[PET-OMat-S (machine-learned potential)] ordered HgS0.4Se0.6 in I-4m2: Voigt–Reuss–Hill shear modulus = 15.13 GPa, VRH-averaged elastic modulus E = 40.61 GPa, elastic stiffness constant C11 = 68.66 GPa, elastic stiffness constant C12 = 21.80 GPa, elastic stiffness constant C13 = 37.56 GPa, elastic stiffness constant C33 = 54.37 GPa
[PET-OMat-S (machine-learned potential)] Mo3Ru3Al5 in Cm: Voigt–Reuss–Hill shear modulus = 72.16 GPa, VRH-averaged elastic modulus E = 188.6 GPa, VRH Poisson's ratio = 0.307, longitudinal sound velocity vl (polycrystalline) = 5.936 km/s, isotropic aggregate VS = 3.133 km/s, θD^el = 423.7 K
[MACE-MPA-0 (machine-learned potential)] Bi3Sb in Pm: Voigt–Reuss–Hill shear modulus = 9.46 GPa, VRH-averaged elastic modulus E = 25.80 GPa, VRH Poisson's ratio = 0.364, longitudinal sound velocity vl (polycrystalline) = 2.261 km/s, isotropic aggregate VS = 1.047 km/s, θD^el = 106.3 K
[PET-MAD-S 1.6 (machine-learned potential)] Li2Ca2SbAs in Pmm2: Voigt–Reuss–Hill shear modulus = 25.84 GPa, VRH-averaged elastic modulus E = 63.83 GPa, VRH Poisson's ratio = 0.235, longitudinal sound velocity vl (polycrystalline) = 4.665 km/s, isotropic aggregate VS = 2.745 km/s, θD^el = 316.4 K
[bond-order (force field)] ordered CdSe0.5Te0.5 in R3m: Voigt–Reuss–Hill shear modulus = 17.63 GPa, VRH-averaged elastic modulus E = 46.62 GPa, elastic stiffness constant C11 = 68.33 GPa, elastic stiffness constant C12 = 35.89 GPa, elastic stiffness constant C13 = 28.26 GPa, elastic stiffness constant C33 = 72.20 GPa
[MACE-MPA-0 (machine-learned potential)] In2Ga2P3Sb in Amm2: Voigt–Reuss–Hill shear modulus = 27.71 GPa, VRH-averaged elastic modulus E = 72.37 GPa, VRH Poisson's ratio = 0.306, Vickers hardness (empirical model) = 4.184 GPa, longitudinal sound velocity vl (polycrystalline) = 4.592 km/s, isotropic aggregate VS = 2.428 km/s
[MACE-MPA-0 (machine-learned potential)] Fe5CuSe6 in R-3: Voigt–Reuss–Hill shear modulus = 29.73 GPa, VRH-averaged elastic modulus E = 75.61 GPa, elastic stiffness constant C11 = 99.65 GPa, elastic stiffness constant C12 = 40.45 GPa, elastic stiffness constant C13 = 30.26 GPa, elastic stiffness constant C33 = 96.35 GPa
[SevenNet-0 (machine-learned potential)] NiPdGeSi in Pmn21 (remark: doubtful: it relaxed to a cell whose proportions differ from the given one's by over 8%): Voigt–Reuss–Hill shear modulus = 29.45 GPa, VRH-averaged elastic modulus E = 82.54 GPa, VRH Poisson's ratio = 0.402, longitudinal sound velocity vl (polycrystalline) = 4.813 km/s, isotropic aggregate VS = 1.952 km/s, θD^el = 271.2 K
[Tersoff (force field)] ordered Si0.5Ge0.5 in R-3m: Voigt–Reuss–Hill shear modulus = 55.70 GPa, VRH-averaged elastic modulus E = 137.5 GPa, elastic stiffness constant C11 = 169.7 GPa, elastic stiffness constant C12 = 48.97 GPa, elastic stiffness constant C13 = 39.87 GPa, elastic stiffness constant C33 = 178.4 GPa
[SevenNet-0 (machine-learned potential)] Mg6ZnSe7 in R-3m: Voigt–Reuss–Hill shear modulus = 27.39 GPa, VRH-averaged elastic modulus E = 72.42 GPa, elastic stiffness constant C11 = 108.8 GPa, elastic stiffness constant C12 = 50.96 GPa, elastic stiffness constant C13 = 43.73 GPa, elastic stiffness constant C33 = 116.7 GPa
[MACE-MPA-0 (machine-learned potential)] Cu9InSnSb in P4mm: Voigt–Reuss–Hill shear modulus = 32.00 GPa, VRH-averaged elastic modulus E = 87.26 GPa, elastic stiffness constant C11 = 145.0 GPa, elastic stiffness constant C12 = 87.86 GPa, elastic stiffness constant C13 = 87.38 GPa, elastic stiffness constant C33 = 142.6 GPa
[PET-MAD-S 1.6 (machine-learned potential)] ordered AlSb0.75As0.25 in P-43m: Voigt–Reuss–Hill shear modulus = 29.99 GPa, VRH-averaged elastic modulus E = 76.01 GPa, elastic stiffness constant C11 = 81.01 GPa, elastic stiffness constant C12 = 41.14 GPa, elastic stiffness constant C44 = 39.43 GPa
[MACE-MPA-0 (machine-learned potential)] HfNb4N5 in I4/mmm: Voigt–Reuss–Hill shear modulus = 102.3 GPa, VRH-averaged elastic modulus E = 276.8 GPa, elastic stiffness constant C11 = 472.2 GPa, elastic stiffness constant C12 = 308.8 GPa, elastic stiffness constant C13 = 197.5 GPa, elastic stiffness constant C33 = 473.8 GPa
[MACE-MPA-0 (machine-learned potential)] Ba2AlTaO6 (barium aluminum tantalate) in P4/mmm: Voigt–Reuss–Hill shear modulus = 96.42 GPa, VRH-averaged elastic modulus E = 237.7 GPa, elastic stiffness constant C11 = 284.6 GPa, elastic stiffness constant C12 = 96.77 GPa, elastic stiffness constant C13 = 100.2 GPa, elastic stiffness constant C33 = 191.3 GPa
[SevenNet-0 (machine-learned potential)] BeMgO2 in P3m1: Voigt–Reuss–Hill shear modulus = 49.92 GPa, VRH-averaged elastic modulus E = 133.4 GPa, elastic stiffness constant C11 = 195.6 GPa, elastic stiffness constant C12 = 109.1 GPa, elastic stiffness constant C13 = 83.97 GPa, elastic stiffness constant C33 = 289.5 GPa
[PET-OMat-S (machine-learned potential)] W2TaSi6 in C2/m: Voigt–Reuss–Hill shear modulus = 150.5 GPa, VRH-averaged elastic modulus E = 361.6 GPa
[PET-MAD-S 1.6 (machine-learned potential)] B32 LiCd: Voigt–Reuss–Hill shear modulus = 15.88 GPa, VRH-averaged elastic modulus E = 42.24 GPa, elastic stiffness constant C11 = 47.36 GPa, elastic stiffness constant C12 = 38.56 GPa, elastic stiffness constant C44 = 34.59 GPa, VRH Poisson's ratio = 0.330
[SevenNet-0 (machine-learned potential)] Ba4TlCdSn2 in R-3m: Voigt–Reuss–Hill shear modulus = 5.28 GPa, VRH-averaged elastic modulus E = 14.54 GPa, elastic stiffness constant C11 = 30.25 GPa, elastic stiffness constant C12 = 15.65 GPa, elastic stiffness constant C13 = 13.01 GPa, elastic stiffness constant C33 = 33.01 GPa
[PET-MAD-S 1.6 (machine-learned potential)] WSi3C4 in P3m1: Voigt–Reuss–Hill shear modulus = 135.4 GPa, VRH-averaged elastic modulus E = 338.1 GPa, elastic stiffness constant C11 = 429.1 GPa, elastic stiffness constant C12 = 131.2 GPa, elastic stiffness constant C13 = 99.94 GPa, elastic stiffness constant C33 = 495.3 GPa
[SevenNet-0 (machine-learned potential)] purple plague (AuAl2) in Fm-3m: Voigt–Reuss–Hill shear modulus = 18.05 GPa, VRH-averaged elastic modulus E = 51.26 GPa, elastic stiffness constant C11 = 125.7 GPa, elastic stiffness constant C12 = 97.68 GPa, elastic stiffness constant C44 = 21.37 GPa, VRH Poisson's ratio = 0.420
[PET-OMat-S (machine-learned potential)] LiRuP in P-62m: Voigt–Reuss–Hill shear modulus = 70.04 GPa, VRH-averaged elastic modulus E = 179.1 GPa, elastic stiffness constant C11 = 297.1 GPa, elastic stiffness constant C12 = 105.0 GPa, elastic stiffness constant C13 = 104.6 GPa, elastic stiffness constant C33 = 123.0 GPa
[rigid-ion Morse (force field)] Er2Si2O7 in C2/m: Voigt–Reuss–Hill shear modulus = 68.22 GPa, VRH-averaged elastic modulus E = 177.4 GPa, VRH Poisson's ratio = 0.300, longitudinal sound velocity vl (polycrystalline) = 6.388 km/s, isotropic aggregate VS = 3.412 km/s, θD^el = 483.2 K; vs experiment: Young's modulus 182 GPa (beta (type C), ceramic, 300 K, nanoindentation)
[PET-OMat-S (machine-learned potential)] Hf3Ti2WN6 in Pm: Voigt–Reuss–Hill shear modulus = 133.0 GPa, VRH-averaged elastic modulus E = 342.1 GPa, VRH Poisson's ratio = 0.286, longitudinal sound velocity vl (polycrystalline) = 6.199 km/s, isotropic aggregate VS = 3.394 km/s, θD^el = 510.2 K
[r²SCAN] Y2InN3 in P-3m1, under 10 GPa pressure: Voigt–Reuss–Hill shear modulus = 118.8 GPa, VRH-averaged elastic modulus E = 300.9 GPa, elastic stiffness constant C11 = 391.5 GPa, elastic stiffness constant C12 = 135.2 GPa, elastic stiffness constant C13 = 128.2 GPa
[PET-MAD-S 1.6+D3(BJ) (machine-learned potential)] CuBiSbCl in P3m1: Voigt–Reuss–Hill shear modulus = 15.37 GPa, VRH-averaged elastic modulus E = 40.12 GPa, elastic stiffness constant C11 = 59.78 GPa, elastic stiffness constant C12 = 23.86 GPa, elastic stiffness constant C13 = 21.04 GPa, elastic stiffness constant C33 = 57.37 GPa
[PET-OMat-S (machine-learned potential)] Co2Ni3Si10 in Immm: Voigt–Reuss–Hill shear modulus = 48.81 GPa, VRH-averaged elastic modulus E = 131.9 GPa, VRH Poisson's ratio = 0.351, longitudinal sound velocity vl (polycrystalline) = 6.600 km/s, isotropic aggregate VS = 3.159 km/s, θD^el = 449.7 K
[r²SCAN] AlGa2N3 in Imm2, under 8 GPa pressure: Voigt–Reuss–Hill shear modulus = 118.0 GPa, VRH-averaged elastic modulus E = 302.6 GPa, VRH Poisson's ratio = 0.282, longitudinal sound velocity vl (polycrystalline) = 8.488 km/s, isotropic aggregate VS = 4.673 km/s
[PET-OMat-S (machine-learned potential)] Sc2YN3 in P-3m1: Voigt–Reuss–Hill shear modulus = 135.0 GPa, VRH-averaged elastic modulus E = 323.3 GPa, elastic stiffness constant C11 = 358.7 GPa, elastic stiffness constant C12 = 94.22 GPa, elastic stiffness constant C13 = 80.77 GPa, elastic stiffness constant C33 = 375.8 GPa
[GFN1-xTB (tight binding)] wurtzite indium arsenide in P63mc: Voigt–Reuss–Hill shear modulus = 14.69 GPa, VRH-averaged elastic modulus E = 40.34 GPa, elastic stiffness constant C11 = 73.03 GPa, elastic stiffness constant C12 = 44.61 GPa, elastic stiffness constant C13 = 37.64 GPa, elastic stiffness constant C33 = 91.01 GPa; vs experiment: InAs (F-43m): shear modulus 29.5 GPa (isotropic average of measured elastic constants), Young's modulus 74 GPa
[GGA-PBE] ScIn2AlO6 in P-6m2: Voigt–Reuss–Hill shear modulus = 68.72 GPa, VRH-averaged elastic modulus E = 180.9 GPa, elastic stiffness constant C11 = 255.7 GPa, elastic stiffness constant C12 = 146.5 GPa, elastic stiffness constant C13 = 104.2 GPa
[MACE-MPA-0 (machine-learned potential)] NbMoCN in P3m1: Voigt–Reuss–Hill shear modulus = 111.3 GPa, VRH-averaged elastic modulus E = 299.4 GPa, elastic stiffness constant C11 = 472.6 GPa, elastic stiffness constant C12 = 237.1 GPa, elastic stiffness constant C13 = 218.8 GPa, elastic stiffness constant C33 = 621.7 GPa
[PET-OMat-S (machine-learned potential)] YAlN2 in P-6m2: Voigt–Reuss–Hill shear modulus = 39.17 GPa, VRH-averaged elastic modulus E = 107.5 GPa, elastic stiffness constant C11 = 176.0 GPa, elastic stiffness constant C12 = 163.0 GPa, elastic stiffness constant C13 = 79.23 GPa, elastic stiffness constant C33 = 259.0 GPa